Calculations on Nb2W5 (R-3m, No. 166) with r2SCAN meta-GGA yield an elastic shear modulus of 118 GPa and an elastic modulus of 309 GPa. With r2SCAN+rVV10, we obtain for Ga4Sb3As (I-42m, No. 121) an elastic shear modulus of 37 GPa and an elastic modulus of 93 GPa. With r2SCAN meta-GGA, we obtain for RaCa2O3 (P-3m1, No. 164) an elastic shear modulus of 55 GPa and an elastic modulus of 138 GPa. With r2SCAN meta-GGA, we obtain for NbH (Cccm) an elastic shear modulus of 68 GPa and an elastic modulus of 182 GPa. With r2SCAN meta-GGA, we obtain for MnZn5 (P-62m, No. 189) an elastic shear modulus of 51 GPa and an elastic modulus of 130 GPa. With r2SCAN meta-GGA, we obtain for half-Heusler MnNiAs an elastic shear modulus of 50 GPa and an elastic modulus of 132 GPa. Calculations on Y7ZnZr8N16 (P-1, No. 2) with r2SCAN meta-GGA yield an elastic shear modulus of 146 GPa and an elastic modulus of 357 GPa. Calculations on Pt6Cu2Al (P42/mnm, No. 136) with r2SCAN meta-GGA yield an elastic shear modulus of 78 GPa and an elastic modulus of 211 GPa. Calculations on HfZr2C2 (C2/m, No. 12) with DFT (PBEsol) yield an elastic shear modulus of 117 GPa and an elastic modulus of 285 GPa. Calculations on CaAl2Si6O16 (P1, No. 1) with r2SCAN meta-GGA yield an elastic shear modulus of 36 GPa and an elastic modulus of 90 GPa. With r2SCAN meta-GGA, we obtain for Lu3BC3 (Cmcm, No. 63) an elastic shear modulus of 60 GPa and an elastic modulus of 157 GPa. With r2SCAN+rVV10, we obtain for NaCuS2 (P21/c, No. 14) an elastic shear modulus of 17 GPa and an elastic modulus of 44 GPa. Calculations on ZrPd2Al5 (I4/mmm, No. 139) with r2SCAN meta-GGA yield an elastic shear modulus of 84 GPa and an elastic modulus of 206 GPa. With r2SCAN+rVV10, we obtain for CoSc7Br12 (R-3, No. 148) an elastic shear modulus of 20 GPa and an elastic modulus of 49 GPa. Calculations on BaTi4O9 (Pmmn) with r2SCAN meta-GGA yield an elastic shear modulus of 60 GPa and an elastic modulus of 159 GPa. In experiments on HgSe (F-43m), the shear modulus is 14.8 GPa (isotropic average of measured elastic constants). With r2SCAN+rVV10, we obtain for zincblende mercury(II) selenide an elastic shear modulus of 13 GPa and an elastic modulus of 35 GPa.